Simulation summary

With DFT (PBE), we obtain for CdTe [Fddd] a magnetic moment per atom of 0.00 μB per atom.
Calculations on Tl3BaBr5 [P212121] with r2SCAN+rVV10 yield a magnetic moment per atom of 0.00 μB per atom.
Calculations on Ag2MgSn [Pmma] with DFT (PBE) yield a formation enthalpy of -0.12 eV atom⁻¹.
Calculations on MgMoO6Se [P2_1] with r2SCAN+rVV10 yield a formation enthalpy of -1.91 eV atom⁻¹.
Calculations on cadmium metaphosphate [I4_122] with DFT (PBE) yield a formation enthalpy of -1.91 eV atom⁻¹.
Calculations on Cs4Pb4Sn5 [I4mm] with hybrid DFT (HSE06) yield a calculated bandgap energy of 1.80 eV.
Calculations on CIr3Ta5 [P6_3/mcm] with DFT (r2SCAN) yield a magnetic moment per atom of 0.00 μB per atom.
Calculations on magnesium sulphite [R-3] with vdW-DF3-opt2 yield a magnetic moment per atom of 0.00 μB per atom.
Calculations on Bi2Mg2NaTl [P4mm] with hybrid DFT (HSE06) yield a calculated direct gap E_g^dir of 1.14 eV.
Calculations on grattarolaite (Fe3O7P) with r2SCAN+U yield a formation enthalpy of -1.97 eV atom⁻¹.
With r2SCAN+U, we obtain for CrF7NaZr [C2/m] (remark: the magnetic order is undecided) a magnetic moment per atom of 0.00 μB per atom.
Calculations on NdP5 [P21/m] with DFT (r2SCAN) yield a cell volume per atom of 21.6 Å³ per atom.
Calculations on BCNiY [P4/nmm] with DFT (r2SCAN) yield a cell volume per atom of 12.0 Å³ per atom.
Calculations on B4H2Li2Ta [P6/mmm] with DFT (r2SCAN) yield a formation enthalpy of -0.30 eV atom⁻¹.
Calculations on antimony orthophosphate [P2_1/m] with hybrid DFT (HSE06) yield a calculated direct gap E_g^dir of 5.97 eV and a mass per unit volume of 4.10 g/cm³. In the lab, it shows a density of 4.45 g/cm³ (X-ray density).
With hybrid DFT (HSE06), we obtain for Hf2OS2Se [Pmm2] a calculated bandgap energy of 1.53 eV.
With DFT (r2SCAN), we obtain for BeLaPt2 [P6_222] a formation enthalpy of -1.02 eV atom⁻¹.
Calculations on As4Ba3Br2O12 [P-3] with r2SCAN+rVV10 yield a mass per unit volume of 4.86 g/cm³, a ΔE vs. competing phases of 24 meV/atom and an E_coh per atom of 4.71 eV atom⁻¹.
Calculations on CsF6Mn2 [Fd-3m] with DFT (r2SCAN) yield a degree of spin polarisation of a current flowing in the best direction of 0.0 %, a largest altermagnetic splitting between spin-up and spin-down bands of 0.00 eV, a mean altermagnetic spin-splitting energy ⟨ΔE⟩ of 0.000 eV and an energy gain of the most stable altermagnetic configuration over the lowest non-altermagnetic one of -104.1 meV per magnetic atom.
Calculations on FFeNiO2 [P-1] with hybrid DFT (HSE06) yield a calculated bandgap energy of 3.01 eV.
Calculations on Sc2(SO3)(SO4)2 [P-1] with DFT (r2SCAN) yield a formation enthalpy of -2.21 eV atom⁻¹.
With r2SCAN+U, we obtain for sodium manganese(III) oxide [I4_1/amd] a maximum local moment m_max of 3.35 μ_B, a magnetization of 0.00 T and an energy gain of the FM state over the most stable alternative spin configuration of -45.5 meV per magnetic atom. Experimentally, NaMnO2 (C2/m) has an ordered moment of 2.92 μB (for Mn, neutron powder diffraction).
With DFT (r2SCAN), we obtain for La2MnPdO6 [P21/c] a mass per unit volume of 7.09 g/cm³ and an E_coh per atom of 5.82 eV atom⁻¹.
Calculations on I6TiV2 [P-31m] with r2SCAN+U+rVV10 yield a mass per unit volume of 5.06 g/cm³ and a ΔE vs. competing phases of 1 meV/atom.
With DFT (r2SCAN), we obtain for tripotassium phosphide [P6_3/mmc] a formation enthalpy of -0.35 eV atom⁻¹.
Calculations on BeK2Na2P2 [R-3m] with HSEsol yield a formation enthalpy of -0.40 eV atom⁻¹.
Calculations on PbBrF [P4/nmm] with DFT (PBE) yield a cell volume per atom of 24.6 Å³ per atom. In experiments on it, the volume is 22.10 Å³/atom (diffraction).
Calculations on PtTcF6 [C2/m] with DFT (r2SCAN) yield a magnetic moment per atom of 0.00 μB per atom.
Calculations on MgVO(PO4) [C2/c] with DFT (r2SCAN) yield a maximum local moment m_max of 1.52 μ_B, a magnetization of 0.00 T and an energy gain of the FM state over the most stable alternative spin configuration of -2 meV per magnetic atom.
Calculations on Cs2F6KMn [I4/mmm] with r2SCAN+U (remark: the magnetic order is undecided) yield a maximum local moment m_max of 3.31 μ_B, a magnetization of 0.25 T and an energy gain of the FM state over the most stable alternative spin configuration of 0.0 meV per magnetic atom.
With DFT (r2SCAN), we obtain for Os3Ta2Y [P4mm] a calculated bandgap energy of 0.00 eV.
Calculations on Ti5Co8Be3 [Pm-3m] with DFT (r2SCAN) yield a formation enthalpy of -0.31 eV atom⁻¹.